First-principles data

When SrGa4 (I4/mmm) is measured, the volume is 21.19 Å³/atom (diffraction). r²SCAN+rVV10 predicts that SrGa4 (space group I4/mmm) has a volume of 21 Å³ per atom.
r2SCAN meta-GGA gives CeNi2Al4Ge2 (space group P-3m1) a volume of 17 Å³ per atom.
r2SCAN meta-GGA predicts that CrH2 (space group I4/mmm) has a volume of 7 Å³ per atom.
r²SCAN+rVV10 predicts that Sr2CaTl (space group I-4) has a volume of 40 Å³ per atom.
r²SCAN+rVV10 predicts that Li2TcCl6 (space group C2/m) has a volume of 21 Å³ per atom.
r²SCAN+rVV10 gives CsSrBi (space group P4/nmm) a volume of 49 Å³ per atom.
DFT (PBE) predicts that Ti2NbMo (space group F-43m) has a volume of 17 Å³ per atom.
r2SCAN meta-GGA gives ReP2O7 (space group Pnnm) a volume of 15 Å³ per atom.
r2SCAN meta-GGA gives MgMnZn4 (space group F-43m) a volume of 15 Å³ per atom.
r2SCAN meta-GGA gives Np3Ir2Ga9 (space group C2/m) a volume of 19 Å³ per atom.
r²SCAN+rVV10 gives RbV3Sb5 (space group P6/mmm) a volume of 26 Å³ per atom.
r2SCAN meta-GGA predicts that BaReO3 (space group Pm-3m) has a volume of 13 Å³ per atom.